We ran r2SCAN+SOC on the yttrium gallium lead silicide YGaPbSi (P4/mmm, No. 123) and found that its volume per atom is 22 Å³/atom.

We ran rVV10 on C6H4BrNO (P21/c, No. 14) (external pressure of 4 GPa) and found that its volume per atom is 10 Å³/atom. Measurements on C6H4BrNO (P21/c) at ambient pressure find a volume of 12.52 Å³/atom (290 K, diffraction).

When the yttrium scandium tantalum oxide YScTa2O8 (I-4, No. 82) is calculated with HSE06 hybrid DFT, the volume per atom is 12 Å³/atom.

We ran DFT (PBEsol) on MoPt3 intermetallic (R-3m, No. 166) and found that its volume per atom is 15 Å³/atom.

When orthorhombic strontium zirconium oxide (Pnma, No. 62) ((100)-plane biaxial strain: +3%) is calculated with HSE06 hybrid DFT, the volume per atom is 14 Å³/atom. Experimentally, unstrained SrZrO3 (Pnma) has a volume of 13.79 Å³/atom (diffraction).

We ran PET-MAD-S 1.6 (machine-learned potential) on ordered Sn3.5Ge2.5C (Cm, No. 8) and found that its volume per atom is 25 Å³/atom.

When 2H graphite (carbon) is calculated with DFT-LDA, the volume per atom is 9 Å³/atom. In experiments on C (P63/mmc), the volume is 8.82 Å³/atom (diffraction).

When MoRuCo intermetallic (P63/mmc, No. 194) (uniaxial strain ε = +2.25% along [1-100]) is calculated with r2SCAN meta-GGA, the volume per atom is 13 Å³/atom.

When Fe3Cu4 (R3) (+1.5% biaxial strain in the (10-10) plane) is calculated with EAM (force field), the volume per atom is 12 Å³/atom.

When Ti5Co4Ag intermetallic (P4/mmm, No. 123) (uniaxial strain ε = +1.5% along [110]) is calculated with EAM (force field) (remark: doubtful: it relaxed to a cell whose proportions differ from the given one's by over 8%), the volume per atom is 15 Å³/atom.

We ran r2SCAN meta-GGA on Zr2TiCo3Cu6 intermetallic (Fmmm, No. 69) and found that its volume per atom is 13 Å³/atom.

When the lanthanum yttrium scandium oxide La3Y2ScO9 (P3m1, No. 156) is calculated with HSE06 hybrid DFT, the volume per atom is 14 Å³/atom.